DFT results

| crystal | space group | system | expt. | functional | remark | result |
|---|---|---|---|---|---|---|
| YTh3 | Pm-3m, No. 221 | (111) surface plane, t_film = 11.5 Å | - | r²SCAN | - | density of states within about 0.2 eV of the Fermi energy 1.240 states/eV per atom |
| Ti4Ni3PtSi4 | P-43m, No. 215 | - | - | PBE | - | volume per atom 15 Å3/atom |
| B2 potassium chloride | Pm-3m, No. 221 | - | KCl (Fm-3m): refractive index 1.49 (at 1064 nm); KCl (rock-salt, Fm-3m): electronic permittivity 2.13 (square of optical refractive index) | PBEsol | - | one-third of the trace of the high-frequency dielectric tensor 2.696; directionally averaged long-wavelength refractive index 1.642; extraordinary minus ordinary refractive index 0.000 |
| ZrTiO4 | P2/c | neutral O vacancy (next to 1 Ti and 2 Zr), 36-atom cell | undoped ZrTiO4 (alloy, Pbcn): band gap 3.65 eV (diffuse reflectance at room temperature) | r²SCAN | - | theoretical largest energy gap near the Fermi level 2.936 eV; theoretical E_gap (HOMO-LUMO) 0.196 eV |
| alpha-Sr3P2O8 | R-3m, No. 166 | - | - | PBE | - | theoretical largest energy gap near the Fermi level 5.399 eV; theoretical E_gap (HOMO-LUMO) 5.399 eV |
| Pb2Si3CGe4 | Cm | - | - | optB88-vdW | - | ΔEf 0.3 eV atom⁻¹ |
| Ti2CoNiSi8 | Cmmm, No. 65 | substitutional scandium on the titanium site, sublattice concentration 1/4 | - | PET-OMat-S (machine-learned potential) | - | substitution energy E_sub 0.1 eV |
| CaMgF4 | Cmmm, No. 65 | - | - | PBE+D3 | - | theoretical min. direct gap 6.559 eV |
| CuZnSe2 | R3m | (11-20) surface, 7.8 Å film | - | r²SCAN | - | work function φ 5.8 eV |
| VSnS4 | C2/m, No. 12 | 2D form, 1L | - | LDA | - | density of states within about 0.2 eV of the Fermi energy 0.436 states/eV per atom; spin polarization P close to the Fermi level 47.04 %; largest local magnetic moment (spin contribution) 0.820 Bohr magnetons |
| zinc-blende ZnS | F-43m | (110) surface, 7.6 Å film | - | PET-OMAD-S (machine-learned potential) | - | surface energy γ 0.5 J m⁻² |
| TaSbNbVO10 | Pm | - | - | PBEsol | - | ΔEf -2.2 eV atom⁻¹ |
| Y2Ti2GeSi | P4mm, No. 99 | - | - | PBE | - | density of states within about 0.4 eV of the Fermi energy 1.042 states/eV per atom |
| LiAg3Mg2C4O12 | P1, No. 1 | - | - | r2SCAN+rVV10 | - | me* 0.71 m_0 |
| ThRu2Ge2 | I4/mmm, No. 139 | (100) surface plane, t_film = 8.5 Å | - | LDA | - | work function φ 4.5 eV |
| PtSSe | P3m1, No. 156 | substitutional aluminum on the platinum site (next to 6 Se), sublattice concentration 1/8 | - | LDA | doubtful: it includes the strain energy of another functional's geometry | substitution energy E_sub -1.3 eV |
| Zr4TiC5 | C2/m | (100) surface, 4.7 Å film | - | PBE | - | density of states within about 0.2 eV of the Fermi energy 0.971 states/eV per atom |
| alpha-CsHF2 | I4/mcm | O substituting for F, 1 in 16 | - | PBEsol | - | unit cell dimension a 6.126 angstrom; unit-cell parameter c 7.663 angstrom; mean nearest-neighbor distance dNN of the dopant site 1.090 angstrom; ΔV_atom/V_atom 0.376 % |
| Zr3CN2 | P-3m1, No. 164 | (10-10) surface plane, t_film = 11.3 Å | - | PBEsol | - | density of states within about 0.2 eV of the Fermi energy 0.328 states/eV per atom |
| In4GaP2As3 | Cm, No. 8 | neutral hydrogen interstitial, 30 atoms/cell | - | WC | doubtful | net spin magnetisation per cell 0.263 Bohr magnetons; largest local magnetic moment (spin contribution) 0.070 Bohr magnetons |
| titanium arsenide | P6_3/mmc, No. 194 | neutral titanium vacancy, 32-atom cell, As-rich growth conditions | - | PET-OMAD-S (machine-learned potential) | - | E_form 0.5 eV |
| SiGeS2Se2 | - | substitutional antimony on the germanium site in a sheet, x_Sb = 16.7% | - | PBEsol | - | thickness d from the bottommost to the topmost atom 2.918 angstrom; average distance from the dopant site to its 6 nearest neighbors 2.609 angstrom; ΔA_atom/A_atom 1.685 % |
| Hf2ZrS4Se2 | C2/m, No. 12 | 2D form, 2-layer-thick film | - | vdW-DF-cx | - | valence band maximum below the vacuum level 6.0 eV |
| SnSi2CGe2 | P3m1 | - | - | LDA | - | unit cell dimension a 3.768 angstrom; unit-cell parameter c 9.262 angstrom |